Compound & Symmetry & Case & observed & Method & Remark & Result \\
\hline
Ba2LuAlO5 & P63/mmc & - & - & HSE06 & - & magnetization M 0.00 μB per atom \\
Ni$_4$HfAs$_2$ & No. 136 & - & - & r²SCAN & the magnetic order is undecided & magnetization M 0.05 μB per atom \\
BeSc$_2$B$_2$C & No. 25 & - & - & r²SCAN+rVV10 & - & V/N 10.2 Å3/atom \\
KMgGeS3 & Cm & - & - & HSE06 & - & computed electronic band gap 3.39 eV \\
TlNi$_3$ & No. 139 & - & - & r²SCAN+rVV10 & - & ΔE$_f$ 0.18 eV per atom \\
NbRuAg$_2$O$_6$ & No. 5 & - & - & r²SCAN & - & V/N 13.5 Å3/atom \\
Ba2ZnF6 & I4/mmm & - & - & HSE06 & - & V/N 15.4 Å3/atom \\
Bi$_2$ZnMgBa & No. 156 & - & - & r²SCAN & - & magnetization M 0.00 μB per atom \\
Ba6Cr5SiO16 & R3 & - & - & HSE06 & - & computed minimum direct energy gap 2.92 eV; density ρ 5.62 g/cm3 \\
FeCs$_2$F$_5$ & No. 123 & - & - & r²SCAN+U & - & site magnetic moment (max.) 4.05 Bohr magnetons; magnetisation μ$_{0M}$ 0.00 T; energy by which FM order is favored over the best competing order -46.6 meV per magnetic atom \\
Cs$_2$SiF$_6$ (cesium silicofluoride) & No. 225 & - & volume = 19.52 Å³/atom (diffraction) & r²SCAN+rVV10 & - & V/N 18.7 Å3/atom \\
Mn$_2$Mg$_3$LiTe$_6$ & No. 1 & double counting: fixed, kelvin: 600 & - & PBEsol+DMFT at 600 K with a fixed double counting, paramagnetic & - & PM-state E$_{gap}$ (DMFT) 0.0 eV; max. long-lived local moment m$_z$ (DMFT, PM phase) 4.3 Bohr magnetons; largest instantaneous local magnetic moment along one axis from DMFT 4.41 Bohr magnetons \\